1. B2NP (space group P-4m2), ε_[001] = -0.5%, uniaxial: r2SCAN a 2.905 Å, c-axis lattice parameter 4.115 Å, ρ_calc 3.185 g cm⁻³, mean distance to the closest neighbouring atom 1.736 Å, minimum first-shell distance around N 1.687 Å, maximum first-shell bond length around nitrogen 1.687 Å
2. rhombohedral elemental antimony, under biaxial strain of +2% in the (0001) plane: SevenNet-0 (machine-learned potential) lowest Γ-point phonon frequency excluding acoustic modes (imaginary reported as negative) 88.10 1/cm
3. GeO2 (germanium(IV) oxide) (space group I41/amd): PBEsol volume per atom 10.5 Å³ per atom [expt.: GeO2 (P42/mnm): volume 9.20 Å³/atom (diffraction)]
4. InAuAgSb (space group P3m1): PBEsol formation enthalpy -0.09 eV/atom
5. cubic trilithium antimonide, ε_[111] = -1%, uniaxial: LDA calculated smallest direct gap 2.742 eV [expt.: Li3Sb (Fm-3m): smallest direct gap 3.1 eV (film, optical)]
6. HfN4Nb2Zr (space group P-6m2): WC calculated bandgap 0.00 eV
7. MgGeN2 (magnesium germanium nitride) (space group R-3m): PET-OMat-S (machine-learned potential) bulk elastic modulus 189 GPa
8. AlInN2 (space group R3m): PET-OMAD-S (machine-learned potential) bulk elastic modulus 158 GPa
9. zinc-blende ZnS (space group F-43m): Stillinger-Weber (force field) G_Hill 21.84 GPa, aggregate Young's modulus Y (VRH) 60.00 GPa, elastic modulus C11 104.6 GPa, elastic modulus C12 66.19 GPa, elastic modulus C44 23.82 GPa, Poisson's ratio (Voigt–Reuss–Hill average) 0.373 [expt.: shear modulus 31.5 GPa (cubic), Young's modulus 74 GPa (polycrystal, CVD, treated at high temperature and pressure), C11 104.6 GPa (cubic, 293 K), C12 65.3 GPa (single crystal, 300 K), C44 44.3 GPa (zincblende), Poisson's ratio 0.318 (isotropic average of measured elastic constants)]
10. AsB2Sb (space group R3m): PBEsol on HSE06 bands+SOC hole mobility perpendicular to the c axis at 300 K 4081 cm² V⁻¹ s⁻¹, hole mobility parallel to c at T = 300 K 1229 cm² V⁻¹ s⁻¹, hole mobility parallel to the applied stress at 300 K 1229 cm² V⁻¹ s⁻¹, μp (⊥ stress, avg., 300 K) 4081 cm² V⁻¹ s⁻¹
11. CMo2Si (space group Pmm2): PBEsol Poisson's ratio (Voigt–Reuss–Hill average) 0.331, longitudinal wave speed cL in a polycrystal 7.043 km s⁻¹, polycrystalline transverse sound velocity 3.537 km s⁻¹, Debye temperature (elastic) 507.4 K
12. GaAs (gallium monoarsenide), P = 4 GPa: PBEsol a 5.565 Å, ρ_calc 5.573 g cm⁻³, mean distance to the closest neighbouring atom 2.410 Å, minimum first-shell distance around As 2.410 Å, maximum first-shell bond length around arsenic 2.410 Å, volume change -4.948 % [expt.: GaAs (F-43m) at ambient pressure: a = 5.65 Å (300 K); GaAs (zincblende, F-43m) at ambient pressure: density 5.32 g/cm³ (300 K)]
13. α-cesium hydrogen fluoride (space group I4/mcm): SCAN volume per atom 17.9 Å³ per atom
14. Ga3NP2 (space group I-4m2), (001) biaxial strain, ε∥ = +1.5%, ε⊥ = 0: PBEsol (remark: doubtful) ⟨σ∥⟩ (tension positive) 3.260 GPa
15. D022 VAl3 (space group I4/mmm), +3% biaxial strain in the (001) plane: MACE-MPA-0 (machine-learned potential) volume per atom 14.9 Å³ per atom
16. ZnGeN2 (zinc germanium dinitride) (space group R-3m): PBEsol calculated smallest direct gap 1.034 eV [expt.: ZnGeN2 (orthorhombic, Pna21): band gap 3.3 eV (direct)]
17. CdTe (cadmium(II) telluride): SCAN volume per atom 34.7 Å³ per atom [expt.: volume 34.01 Å³/atom (diffraction)]
18. vacancy-ordered double perovskite cesium chlorostannate, P = 1.5 GPa: PBEsol a 10.02 Å, ρ_calc 3.942 g cm⁻³, mean distance to the closest neighbouring atom 2.687 Å, minimum first-shell distance around Cl 2.442 Å, maximum first-shell bond length around chlorine 2.442 Å, volume change -9.150 % [expt.: Cs2SnCl6 (K2PtCl6 type (J1_1), Fm-3m) at ambient pressure: a = 10.37 Å]
19. fluorite-type nickel disilicide: PBEsol a 5.389 Å, ρ_calc 4.875 g cm⁻³, mean distance to the closest neighbouring atom 2.333 Å, minimum first-shell distance around Si 2.333 Å, maximum first-shell bond length around silicon 2.333 Å [expt.: a = 5.416 Å (cubic), density 4.83 g/cm³ (cubic, 298 K)]
20. chalcopyrite lithium gallium ditelluride, P = 2 GPa: LDA harmonic average of the effective mass of holes over crystal directions 0.317 m_0
21. MgO (magnesium monoxide): PBE volume per atom 9.6 Å³ per atom [expt.: volume 9.34 Å³/atom (296 K, diffraction)]
22. CuPt (space group P-6m2): PBEsol basal-plane ρe-ph at 300 K 3.514 μΩ·cm, c-axis ρe-ph at 300 K 7.164 μΩ·cm, electron-phonon coupling constant λ 0.178, electronic mean free path ℓ at 300 K 19.84 nm
23. MgNiSb (space group F-43m), in the unit cell of MgPdSb: PBEsol near-Fermi-level density of states (DOS, window half-width ≈ 0.2 eV) 0.557 states/eV per atom, average vF 6.060 10⁵ m/s, largest local magnetic moment (spin contribution) 0.000 Bohr magnetons
24. rocksalt barium monosulfide: PET-OMAD-S (machine-learned potential) G_Hill 23.84 GPa, aggregate Young's modulus Y (VRH) 60.74 GPa, elastic modulus C11 100.2 GPa, elastic modulus C12 17.11 GPa, elastic modulus C44 16.15 GPa, max. Γ phonon freq. (computed cell) 169.5 1/cm
25. CsCl-type cobalt monoaluminide, ε_[110] = +0.75%, uniaxial: PBE volume per atom 11.5 Å³ per atom
26. wurtzite beryllium monoxide, P = 12 GPa: WC harmonic average of the effective mass of holes over crystal directions 0.896 m_0
27. fluorite cadmium difluoride, ε_[001] = -3%, uniaxial: PET-MAD-S 1.6 (machine-learned potential) total energy per atom referenced to zero strain 5.748 meV atom⁻¹, longitudinal stress in uniaxial tension (+) or compression (−) -4.789 GPa
28. AlGaN2 (space group P3m1): PET-MAD-S 1.6 (machine-learned potential) Tr(κL)/3 at 300 K 135.4 W/m·K, κL perpendicular to c at 300 K 161.9 W/m·K, lattice thermal conductivity in the c direction at 300 K 82.34 W/m·K, mean κ_lat of the monoisotopic crystal at T = 300 K 145.2 W/m·K
29. ZnSe (zinc monoselenide): PW91 calculated bandgap 1.33 eV [expt.: band gap 2.6 eV (0 K)]
30. MgSSeZn (space group Pmm2): PBEsol me* 0.18 m_0
31. LaBr3 (lanthanum tribromide) (space group P63/m), in the unit cell of LaCl3: PET-OMAD-S (machine-learned potential) elastic modulus C44 26.55 GPa, Poisson's ratio (Voigt–Reuss–Hill average) 0.340, longitudinal wave speed cL in a polycrystal 3.242 km s⁻¹, polycrystalline transverse sound velocity 1.596 km s⁻¹, Debye temperature (elastic) 177.2 K
32. As2Cd2Sr (space group C2/m): PBEsol Debye temperature (elastic) 250.5 K